First-principles data

Crystal & Space group & measured & Theory & V/N [Å3/atom] \\
\hline
cubic BaPtGa & P2$_{1}$3, cubic & - & r²SCAN & 27 \\
Tl2SnAs2S6 & P-3 & volume = 25.17 Å³/atom (diffraction) & GGA-PBE & 27 \\
rhombohedral NaLi$_{2}$MoF$_{6}$ & R3, rhombohedral & - & r²SCAN & 12 \\
Cd2PdI6 & F222 & - & GGA-PBE & 82 \\
triclinic P$_{14}$Se$_{6}$ & P1, triclinic & - & r²SCAN+D4 & 25 \\
orthorhombic YFeC$_{2}$ & Amm2, orthorhombic & - & r²SCAN & 12 \\
rhombohedral Rb$_{3}$K$_{3}$Ag$_{2}$O$_{2}$ & R$\bar{3}$m, rhombohedral & - & r²SCAN+rVV10 & 31 \\
MoNiAs2 & P21/m & - & r²SCAN & 15 \\